In the lab, ZrO2 (P42/nmc) shows a volume of 11.13 Å³/atom (diffraction). r2SCAN gives zirconia (space group P4₂/nmc) a volume per atom of 11 A^3/atom.
PET-OMAD-S (machine-learned potential) predicts that Hg₄CdS₅ (space group I4̄) has a volume per atom of 25 A^3/atom.
r²SCAN+SOC gives Sn₂Pb₂SeTe₃ (space group R3m) ((0001) biaxial strain, ε = +0.5%) a volume per atom of 33 A^3/atom.
r²SCAN+rVV10 gives SrH₂S₂ (space group P3̄m1) a volume per atom of 22 A^3/atom.